compound  space group  system  method  remark  result  measured
ordered GaTe0.5Se0.5  R3m, #160  -  CHGNet 0.3.0+D3(BJ) (machine-learned potential)  -  volume 26.4 Å³/atom  -
Sr3Ti2ZrO9  P4/mmm, #123  -  rigid-ion Morse (force field)  -  lowest optical phonon at the zone centre (negative if imaginary) 87.74 cm⁻¹  -
RbVReO6  Ima2, #46  -  PBE+U  -  formation energy -2.29 eV/atom  -
magnesium metal  I4/mmm, #139  -  LDA  -  density of states within about 0.2 eV of the Fermi level 0.425 states/eV per atom; elastic constant C11 32.73 GPa; elastic constant C12 43.37 GPa; elastic constant C13 36.90 GPa; elastic constant C33 52.20 GPa; elastic constant C44 32.28 GPa  -
InSbS3  -  two-dimensional crystal, at the lattice parameters of InSbSe3  HSE06@PBE  doubtful  electron affinity 4.98 eV  -
monoclinic LiYO2  -  -  PBE  -  mean electron effective mass 0.48 m_e  -
VSiC2  P3m1, #156  -  PET-OMat-S (machine-learned potential)  -  elastic constant C44 39.06 GPa; Poisson's ratio (Hill average) 0.331; longitudinal speed of sound in a polycrystal 8.738 km/s; transverse speed of sound in a polycrystal 4.389 km/s; elastic Debye temperature 657.5 K  -
tantalum ditelluride  P6_3/mmc, #194  -  PBE+D3(BJ)  -  volume 25.3 Å³/atom  TaTe2 (C2/m): volume 26.32 Å³/atom (diffraction)